First-principles data

compound & symmetry & theory & remark & result & experiment \\
\hline
Pd & Fm-3m & r²SCAN & - & Drude plasma energy (mean over directions) 7.510 eV; resistivity times mean free path, ρλ (mean over directions) 4.330 10⁻¹⁶ Ω m² & plasma energy = 5.67 eV (from infrared Drude fit, optical) \\
face-centered cubic aluminum & - & GGA-PBEsol & - & Drude plasma energy (mean over directions) 12.36 eV; resistivity times mean free path, ρλ (mean over directions) 5.107 10⁻¹⁶ Ω m² & plasma energy = 14.76 eV (Drude fit to measurements, epsilon infinity taken as 1), product of resistivity and mean free path = 7.6 10⁻¹⁶ Ω m² (single crystal, by Fuchs' model, residual resistivity against thickness) \\
L12 PtAu$_3$ & - & GGA-PBEsol & - & Drude plasma energy (mean over directions) 6.890 eV; resistivity times mean free path, ρλ (mean over directions) 9.534 10⁻¹⁶ Ω m² & - \\
fcc indium & - & DFT-LDA & - & Drude plasma energy (mean over directions) 10.68 eV; resistivity times mean free path, ρλ (mean over directions) 6.880 10⁻¹⁶ Ω m² & In (I4/mmm): plasma energy = 10.9 eV (unrestricted Drude plus two-Lorentz fit) \\
Ru$_2$RhAl$_3$ & P-3m1 & GGA-PBE & - & Drude plasma energy (mean over directions) 5.590 eV; Drude plasma energy (in the basal plane) 5.656 eV; Drude plasma energy (along c) 5.456 eV; resistivity times mean free path, ρλ (mean over directions) 10.23 10⁻¹⁶ Ω m²; resistivity times mean free path, ρλ (in the basal plane) 10.52 10⁻¹⁶ Ω m²; resistivity times mean free path, ρλ (along c) 9.689 10⁻¹⁶ Ω m² & - \\
Sr$_3$Li & Fm-3m & GGA-PBE & doubtful & Drude plasma energy (mean over directions) 2.915 eV & - \\
L10 PdAu & P4/mmm & r²SCAN & - & Drude plasma energy (mean over directions) 6.726 eV; Drude plasma energy (in the basal plane) 6.919 eV; Drude plasma energy (along c) 6.324 eV; resistivity times mean free path, ρλ (mean over directions) 9.362 10⁻¹⁶ Ω m²; resistivity times mean free path, ρλ (in the basal plane) 8.390 10⁻¹⁶ Ω m²; resistivity times mean free path, ρλ (along c) 12.18 10⁻¹⁶ Ω m² & - \\
face-centered cubic platinum & - & rSCAN & - & Drude plasma energy (mean over directions) 8.772 eV; resistivity times mean free path, ρλ (mean over directions) 3.619 10⁻¹⁶ Ω m² & plasma energy = 5.15 eV (Drude fit by eye to infrared optical constants) \\
RuIr & P4/mmm & DFT-LDA & - & Drude plasma energy (mean over directions) 10.23 eV; Drude plasma energy (in the basal plane) 10.29 eV; Drude plasma energy (along c) 10.11 eV; resistivity times mean free path, ρλ (mean over directions) 3.833 10⁻¹⁶ Ω m²; resistivity times mean free path, ρλ (in the basal plane) 3.766 10⁻¹⁶ Ω m²; resistivity times mean free path, ρλ (along c) 3.975 10⁻¹⁶ Ω m² & - \\
SrLi3 & Fm-3m & GGA-PBEsol & doubtful & Drude plasma energy (mean over directions) 4.791 eV & - \\
RhAl (rhodium aluminide) & R-3m & GGA-PBE & - & Drude plasma energy (mean over directions) 4.836 eV; Drude plasma energy (in the basal plane) 4.832 eV; Drude plasma energy (along c) 4.844 eV; resistivity times mean free path, ρλ (mean over directions) 17.12 10⁻¹⁶ Ω m²; resistivity times mean free path, ρλ (in the basal plane) 17.10 10⁻¹⁶ Ω m²; resistivity times mean free path, ρλ (along c) 17.15 10⁻¹⁶ Ω m² & - \\